Computed values

compound, symmetry, case, method, remark, result, lab value
monoclinic Li2CaLa3Co3Cu3, #5, -, DFT (r2SCAN), -, mean distance from Ca to its 7 nearest neighbours 2.964 Å; mean distance from Li to its 7 nearest neighbours 2.926 Å, -
tetragonal BeCu2GeSe4, #121, -, r2SCAN+rVV10, doubtful: the gap is so narrow that the bands may be crossed or inverted, theoretical band gap 0.04 eV, -
tetragonal Nb5Mo3, #123, -, DFT (r2SCAN), -, lowest optical phonon at the zone centre (negative if imaginary) 49.65 cm⁻¹, -
orthorhombic Zr2VN, #71, -, DFT (PBEsol), -, lowest optical phonon at the zone centre (negative if imaginary) 169.0 cm⁻¹; electron-phonon coupling constant λ 0.490; electrons' mean free path at 300 K 3.224 nm, -
orthorhombic NbPt, #51, -, hybrid DFT (HSE06), -, density of states within about 0.4 eV of the Fermi level 0.657 states/eV per atom, -
RhAg4, I4/m, "+2.4% uniaxial strain along [001], other dimensions held", PET-OMat-S (machine-learned potential), -, "energy relative to the unstrained cell 3.925 meV/atom; uniaxial stress, positive in tension 3.015 GPa", -
MgAs2O4, C2/m, -, MACE-MPA-0 (machine-learned potential), -, elastic Debye temperature 323.0 K, -
tetragonal Ge2Si, #141, -1% biaxial strain in the (110) plane, DFT (r2SCAN), -, volume 21.5 Å³/atom, -
AuCu I, -, -0.8% uniaxial strain along [001], hybrid DFT (HSE06), without LO-TO splitting, highest zone-center phonon frequency 186 cm-1, -
Sr3SiO5, I4/mcm, -, SevenNet-0+D3(BJ) (machine-learned potential), -, volume 14.2 Å³/atom, Sr3SiO5 (P4/ncc): volume = 14.44 Å³/atom (diffraction)
tetragonal B3N2P, #119, -0.75% biaxial strain in the (110) plane, DFT (PBEsol), -, lowest optical phonon at the zone centre (negative if imaginary) 349.2 cm⁻¹, -
rhombohedral MgCd2ZnS4, #160, -, HSE03, -, lowest optical phonon at the zone centre (negative if imaginary) 37.24 cm⁻¹, -
rhombohedral Ga4TeSeS2, #160, -, rVV10, -, formation energy -0.55 eV/atom, -
rhombohedral Cd5SSeTe3, #160, -, PET-MAD-S 1.6 (machine-learned potential), -, elastic constant C44 12.14 GPa; Poisson's ratio (Hill average) 0.351; longitudinal speed of sound in a polycrystal 3.331 km/s; transverse speed of sound in a polycrystal 1.596 km/s; elastic Debye temperature 168.6 K, -
tetragonal Ti2SiC, #123, -, DFT (PBEsol), -, elastic constant C13 63.68 GPa; elastic constant C33 363.3 GPa; elastic constant C44 48.25 GPa; Poisson's ratio (Hill average) 0.288; longitudinal speed of sound in a polycrystal 7.950 km/s; transverse speed of sound in a polycrystal 4.341 km/s, -
cubic Ti2TaCd, #225, -, rev-vdW-DF2, doubtful: it includes the strain energy of another functional's geometry, formation energy 0.14 eV/atom, -
rhombohedral HgHfCl6, #148, +4.5% uniaxial strain along [0001], HISS, -, theoretical smallest direct gap 3.908 eV, -
RhIn2, I4/mcm, -, DFT (PBEsol), -, lattice constant a 6.369 Å; lattice constant c 5.780 Å; density 9.422 g/cm³; mean distance to the nearest neighbour 2.748 Å; shortest distance from Rh to another atom 2.748 Å, -
orthorhombic ordered ScAs0.25Sb0.75, #65, -, MACE-MPA-0 (machine-learned potential), -, lowest optical phonon at the zone centre (negative if imaginary) 68.50 cm⁻¹, -
Li3CeBi2, P-3m1, -, DFT (LDA), -, net magnetic moment 0.16 μB/atom, -
tetragonal LaAuGa6, #123, at 20 GPa, HSE12s, -, theoretical band gap 0.00 eV, -
Ta2VCo2Ru, C2/m, -, hybrid DFT (HSE06), -, lowest optical phonon at the zone centre (negative if imaginary) 83.09 cm⁻¹, -
NaAlS2, P-3m1, -, DFT (PBEsol), -, bulk modulus 63 GPa, -
tetragonal Hf2NbAu, #123, -, DFT (r2SCAN), -, lattice constant a 3.411 Å; lattice constant c 6.698 Å; density 13.78 g/cm³; mean distance to the nearest neighbour 2.926 Å; mean distance from Hf to its 14 nearest neighbours 3.131 Å, -